Crystal; Symmetry; System; Method; Result; lab value
Al3 Cd2 O6; I4̄3m; -; r2SCAN with independent particles and HSE06's gap, at 589 nm; "birefringence Δn at 589 nm for a photon energy below the direct gap 0.000; refractive index at 589 nm (for photon energies below the direct gap) 1.93"; -
F4 K4 O6 Ti3; Fmm2; -; r2SCAN+rVV10; "D_calc 3.47 g/cm3; E_coh per atom 5.40 eV atom⁻¹"; -
Bi2 La3 Sb3 Sc1; P6₃/mcm; wavelength: 633, thickness: 10; r2SCAN+rVV10, from the optical spectrum; intraband plasma energy ħω_p 3.73 eV; -
orthorhombic CaCl₂; Pnnm; -; r2SCAN+rVV10; "four-phonon scattering fraction for heat-carrying modes at 300 K from the Boltzmann transport equation with r2SCAN 21 %; highest principal lattice thermal conductivity (LTC) at 300 K from an r2SCAN phonon BTE calculation 2.78 W/m·K"; -
Au1 Na3 S2; R3̄c; -; DD-r2SCANH with spin-orbit coupling; calculated E_g 4.42 eV; -
Bi2 O5 Te1; Cm; -; r2SCAN+rVV10; net magnetization 0.00 μB per atom; -
B2 Co3 Lu1; P6/mmm; -; DFT (r2SCAN); net magnetization 0.05 μB per atom; -
La4 Pb3; I4̄3d; -; r2SCAN+rVV10; formation energy per atom -0.84 eV atom⁻¹; formation enthalpy -489.1 kJ/mol, or -0.7242 eV/atom (300 K, direct isoperibol calorimetry)